Simulation summary

intermetallic CaMg2Bi2 in P-3m1, trigonal / LAK / a-axis length 4.809 Å / lattice constant c 7.796 Å [lab value: a = 4.73, c = 7.68 Å (diffraction)]
hematite (Fe2O3) / PBEsol / a-axis length 4.920 Å / lattice constant c 13.645 Å [lab value: a = 5.035 Å (hematite)]